Calculated properties

Crystal	Symmetry	System	Functional	Result	measured
InIrLi2	I4/mmm	-	LDA	calculated band gap 0.00 eV	-
thiogallate-type cadmium aluminum selenide	-	(001) plane strained biaxially by -0.8%	GGA-PBEsol	volume 25.1 Å³/atom	unstrained CdAl2Se4 (I-4): volume = 25.20 Å³/atom (diffraction)
Ti3Ag2	I4/mmm	-	GGA-PBEsol	volume 16.4 Å³/atom	-
PbZn3S4	R3m	in the PbZn3Se4 lattice	r²SCAN	mean distance to the nearest neighbour 2.485 Å; mean distance from the S site to its first shell of neighbours 2.455 Å	-